Computed values

When Ca2RhNiZn [Imm2] (external pressure of 6 GPa) is calculated with HISS, the computed bandgap energy is 0.00 eV.
When Zr3NbSi2C2 [P3m1] is calculated with DFT (PBEsol), the ρ(300 K) is 45.6 uOhm cm.
We ran r2SCAN+D3(BJ) on Al4TeSe2S [Pm] and found that its ρ is 3.398 g/cm3, its average nearest-neighbour interatomic distance is 2.423 angstrom, its cell parameter a is 6.525 angstrom, its unit-cell parameter b is 3.787 angstrom, its c lattice constant is 8.694 angstrom and its conventional-cell β is 104.5 deg.
When KSrRhF6 [P312] (biaxial ε∥ = +0.5%, (11-20) plane) is calculated with DFT (LDA), the energy relative to the unstrained structure is 0.152 meV/atom and the mean in-plane stress (negative in compression) is 0.302 GPa.
We ran rev-vdW-DF2 on Ti2IrSi3 [P4/mmm] (lattice parameters set to Ru2IrSi3 values) and found that its average DOS within approximately ±0.2 eV of the Fermi level is 0.883 states/eV per atom.
We ran rev-vdW-DF2 on Nb6VAl [Pm-3] and found that its computed bandgap energy is 0.00 eV.
When Sc2MoGa3 [R-3m] is calculated with DFT (r2SCAN), the computed bandgap energy is 0.00 eV.
When RbKHgTe [I-4m2] is calculated with DFT (r2SCAN), the average volume per atom is 37.9 Å³ per atom.
When weberite-type La3TaO7 (ε_[010] = -2%, uniaxial) is calculated with DFT (r2SCAN), the average volume per atom is 14.8 Å³ per atom.
We ran DFT (r2SCAN) on SrAg5 [P6/mmm] (biaxial ε∥ = +3%, (11-20) plane) and found that its average volume per atom is 22.3 Å³ per atom. Experiment gives unstrained SrAg5 (P6/mmm) a volume of 21.47 Å³/atom (diffraction).
When ZrSi2C3 [Pmm2] is calculated with HLE17, the harmonic average of the effective mass of holes over crystal directions is 0.918 m₀.
We ran PET-OMat-S+D3(BJ) (machine-learned potential) on Sn3PtS6Se2 [P3m1] (ε_[11-20] = +2.4%, uniaxial) and found that its softest optical mode frequency at q = 0 (negative if unstable) is 16.42 cm^-1.
When Ti8Fe2ZnCd [I4/mmm] is calculated with DFT (PBEsol), the formation energy per atom is -0.20 eV/atom.
We ran DFT (PBEsol) on spinel CdAl2O4 [Fd-3m] and found that its average volume per atom is 10.5 Å³ per atom.
We ran MS-PBEl on ScSe [P6_3/mmc] and found that its average DOS within approximately ±0.2 eV of the Fermi level is 0.464 states/eV per atom.
When WMoRh6 [P-6m2] is calculated with HSE12, the computed bandgap energy is 0.00 eV.
When Pt2P3N [P21] (-1.5% uniaxial strain along [010]) is calculated with DFT (PBEsol), the average volume per atom is 13.8 Å³ per atom.
We ran hybrid DFT (HSE06) on Rb2NaInCl6 [Fm-3m] and found that its average volume per atom is 29.1 Å³ per atom.
We ran DFT (r2SCAN) on Sb2O5 [Fdd2] (remark: doubtful: two programs disagree under PBEsol) and found that its c lattice constant is 4.907 angstrom.
We ran DFT (PBEsol) on SrMg3O4 [Cmmm] and found that its Hill shear modulus is 81.74 GPa, its Hill-averaged Young's modulus is 203.4 GPa, its ν_VRH is 0.244, its polycrystalline P-wave velocity is 7.663 km s⁻¹ and its polycrystalline transverse sound velocity is 4.458 km s⁻¹.
When RbCdSbBr2Cl4 [C2] is calculated with DFT (PBEsol), the mean high-frequency relative permittivity is 3.374 and the direction-averaged n(0) is 1.837.
We ran DFT (r2SCAN) on Cu2Ge3O8 [C2/m] (remark: not the ground state) and found that its maximum zone-centre vibrational frequency of the computational cell is 735.1 cm^-1.
We ran DFT (PBEsol) on BeCd2Se3 [Cc] (remark: doubtful) and found that its static k value is 10.5.
We ran r2SCAN+SOC on Sn4S3Se [I4/mmm] and found that its average volume per atom is 25.2 Å³ per atom.